## Ca5AlTi3TaSi5O25 in P-1
a hybrid's calculation of manganese's light (HSE06 ΔSCF on r2SCAN+U's structure, scaled to measurement) results
Mn²⁺ emission energy: 1.969 eV

## Nb3NiSi3(10-1) in C2/m, no spin
GGA-PBEsol results
work function φ: 4.22 eV